Calculated properties

formula & space group & case & theory & remark & result & observed \\
\hline
La12Ni6Zn & Im-3 & - & r2SCAN & - & crystallographic density D$_{x}$ 6.61 g/cm³; ΔE vs. competing phases -2 meV atom⁻¹; cohesive energy E$_{c}$ 4.26 eV per atom; electronic density of states at the Fermi level N(E$_{F}$) 0.90 per eV per atom & - \\
PdCu$_{5}$Al$_{2}$ & P$\bar{4}$m2 & (112) face & r2SCAN & - & electron work function 4.86 eV & - \\
Pr$_{2}$NiMnO$_{6}$ double perovskite & - & - & r²SCAN+U & - & shear modulus of elasticity 84 GPa; modulus of elasticity 217 GPa & - \\
rock salt indium(III) phosphide & - & - & r2SCAN & - & ΔH$_{f}$ -0.10 eV per atom & InP (F-43m): formation enthalpy = -88.7 kJ/mol (298 K) \\
ZnMnF6 & R-3 & - & r²SCAN+U & - & ΔH$_{f}$ -2.58 eV per atom & - \\
YAs$_{3}$S$_{6}$ & R$\bar{3}$ & (11$\bar{2}$0) face & r²SCAN+rVV10 & - & surface energy γ 0.15 J/m² & - \\
TlErS2 & R-3m & - & full matrix elements in PBEsol, on HSE06's bands & - & electron mobility calculated with full electron–phonon matrix elements 17 cm²/Vs & - \\
Sr$_{2}$La$_{2}$Cr$_{3}$MoO$_{12}$ & C2/m & - & HSE06 & with a line 99% as strong at 554 cm⁻¹ & strongest IR-active phonon frequency from the HSE06 hybrid functional 585 cm-1 & - \\
NaZn2Al4 & Cmmm & (131) surface & r2SCAN & - & electron work function 3.77 eV & - \\
Bi2Fe4O9 & Pbam & - & r²SCAN+U & - & maximum local moment m$_{max}$ 3.95 μB; magnetisation μ$_{0M}$ 0.00 T; FM stabilisation energy against the most favourable competing order -191 meV per magnetic atom & ordered moment = 3.52 μB (single crystal, for Fe, 15 K, single-crystal neutron diffraction) \\
AgMg$_{2}$AlTe$_{4}$ & I$\bar{4}$2m & - & r2SCAN & - & compression modulus 41 GPa & - \\
ZnSc2S4 & Fd-3m & - & r2SCAN & without LO-TO splitting & highest phonon wavenumber at q = 0 (without LO–TO splitting) 379 cm-1 & - \\
NaAs & P2$_{1}$2$_{1}$2$_{1}$ & - & r²SCAN+rVV10 & - & crystallographic density D$_{x}$ 3.44 g/cm³; ΔE vs. competing phases 6 meV atom⁻¹; cohesive energy E$_{c}$ 2.60 eV per atom & - \\
Zn$_{2}$OSe & I$\bar{4}$2d & - & r2SCAN & - & lattice thermal conductivity along the a axis at 300 K from the Boltzmann transport equation with r2SCAN 10.84 W/(m·K); κ$_{L}$ along b at 300 K (r2SCAN, phonon BTE) 10.84 W/(m·K); lattice thermal conductivity along the c axis at 300 K (BTE, r2SCAN) 12.28 W/(m·K); mean free path above which phonons carry half of the heat at 300 K (Boltzmann transport, r²SCAN) 93.9 nm; isotropic average of the lattice thermal conductivity tensor at 300 K without isotopic disorder (phonon Boltzmann equation, r2SCAN meta-GGA) 11.82 W/(m·K); four-phonon scattering fraction for heat-carrying modes at 300 K from the Boltzmann transport equation with r2SCAN 9.7 % & - \\
SrAl$_{2}$O$_{4}$ (strontium aluminate) & P2$_{1}$ & - & HSE06 & - & calculated energy gap 6.02 eV & optical gap = 6.5 eV (onset of fundamental absorption in VUV spectra) \\
wolframite-type scandium niobate & - & - & HSE06 & - & maximum directional lattice thermal conductivity κ$_{lat}$ at T = 300 K (BTE with HSE06 force constants) 10.83 W/(m·K) & - \\
ZrMnPt$_{6}$ & P4/mmm & - & r2SCAN & - & mean interband contribution to Im ε between 800 and 2500 nm 28.8; ⟨σ$_{abs}$⟩/V over the 700–1350 nm band for a small sphere in H₂O 3.8 μm² per μm³; ⟨σ$_{abs}$⟩/V over the 400–700 nm band for a small sphere in H₂O 8.5 μm² per μm³ & - \\
Ba5Ga2Bi & I4/mcm & - & r2SCAN & - & shear modulus of elasticity 13 GPa; modulus of elasticity 33 GPa & - \\
B20 MnSi & P213 & (100) surface & r²SCAN+rVV10 & - & electron work function 4.45 eV & - \\
gadolinium aluminate perovskite & - & temperature: 300, grain: 20 & Boltzmann equation in r²SCAN & without scattering by spins & average lattice thermal conductivity at 300 K from the Boltzmann transport equation with r2SCAN 9.92 W/(m·K); lowest principal lattice thermal conductivity at 300 K from the phonon Boltzmann equation with r2SCAN force constants 8.69 W/(m·K); anisotropy factor κ$_{lat}$(max)/κ$_{lat}$(min) at T = 300 K from the BTE with the r2SCAN meta-GGA 1.27; direction-averaged κ$_{L}$ (r2SCAN, 300 K, 20 nm grains) 3.79 W/(m·K) & - \\
Cu$_{2}$HgSiTe$_{3}$Se & Cm & - & HSE06 & - & maximum directional lattice thermal conductivity κ$_{lat}$ at T = 300 K (BTE with HSE06 force constants) 1.78 W/(m·K) & - \\
Sn5SbTe4 & I4/mmm & - & r²SCAN+rVV10 & - & ΔH$_{f}$ -0.21 eV per atom & - \\
Mg3ZnO4 & Pm-3m & - & r2SCAN & - & ΔH$_{f}$ -2.64 eV per atom & - \\
Fe$_{4}$Co$_{3}$Ge & R$\bar{3}$m & - & r2SCAN & - & magnetization M 2.04 Bohr magnetons per atom & - \\
Hf$_{4}$TiC$_{5}$ & I4/m & - & r2SCAN & - & crystallographic density D$_{x}$ 11.31 g/cm³; ΔE vs. competing phases 35 meV atom⁻¹; cohesive energy E$_{c}$ 7.88 eV per atom; electronic density of states at the Fermi level N(E$_{F}$) 0.12 per eV per atom & - \\
LiNiPO$_{4}$ (lithium nickel phosphate) & Pnma & - & r²SCAN+U & - & ΔH$_{f}$ -2.26 eV per atom & - \\
MgB$_{2}$C$_{2}$ & Pnnm & - & r²SCAN+rVV10 & - & magnetization M 0.00 Bohr magnetons per atom & - \\
Ag2MgSiTe4 & I-4 & - & r2SCAN & - & r2SCAN high-frequency relative permittivity 7.81 & - \\
K$_{2}$Ta$_{3}$Cl$_{9}$ & C2/m & - & r2SCAN & without LO-TO splitting & highest phonon wavenumber at q = 0 (without LO–TO splitting) 332 cm-1 & - \\
GeSi$_{7}$ & P$\bar{4}$3m & gap: HSE06, wavelength: 589, thickness: 500 & r²SCAN with independent particles and HSE06's gap, at long wavelengths & - & independent-particle refractive index in the long-wavelength limit 3.36; long-wavelength birefringence in the independent-particle approximation 0.000 & - \\
Mg$_{3}$Hg$_{2}$Se$_{5}$ & I$\bar{4}$m2 & - & r²SCAN+rVV10 & - & atomic volume 27.1 A^3/atom & - \\
Heusler Cu$_{2}$TiIn & - & - & r2SCAN & - & phonon-limited resistivity at 300 K along the most conductive direction (r2SCAN, with any spin-orbit correction) 18.41 μΩ cm & - \\